Simulation summary

Cs2FeO2 in Ibam was studied in PBE+U, where its volume equals 25 Å^3/atom.
Within CHGNet 0.3.0+D3(BJ) (machine-learned potential), Cd2AsCl in R3m (+2.4% biaxial strain parallel to (0001)) (remark: doubtful: it relaxed to a cell whose proportions differ from the given one's by over 8%) is found to have a volume of 28 Å^3/atom.
Within MACE-MPA-0 (machine-learned potential), IrCuAl in P3m1 is found to have a volume of 14 Å^3/atom.
HfMoN2 in P-6m2 was studied in PET-MAD-S 1.6 (machine-learned potential), where its volume equals 11 Å^3/atom.
CrO in P42/mmc (+1.6% biaxial strain parallel to (001)) was studied in CHGNet 0.3.0 (machine-learned potential), where its volume equals 13 Å^3/atom.
Within GGA-PBE, B2 WMo is found to have a volume of 16 Å^3/atom.
Within PBE+D3(BJ), WTaS2Se2 in P3m1 is found to have a volume of 19 Å^3/atom.
Within GGA-PBEsol, TeSiO4 in Cmmm is found to have a volume of 11 Å^3/atom.
Within MACE-MPA-0 (machine-learned potential), Sr2CoVO6 in P4/mmm (at 8 GPa) is found to have a volume of 11 Å^3/atom.
Experiment gives VO2 (P42/mnm) at ambient pressure a volume of 9.77 Å³/atom (diffraction). rutile VO2 in P42/mnm (at 5 GPa) was studied in DFT-LDA, where its volume equals 9 Å^3/atom.
Li3NbTe3S in R3m was studied in GGA-PBE, where its volume equals 35 Å^3/atom.
Measurements on PdCu3 (Pm-3m) find a volume of 12.56 Å³/atom (diffraction). Cu3Au-type PdCu3 was studied in LDA+SOC, where its volume equals 12 Å^3/atom.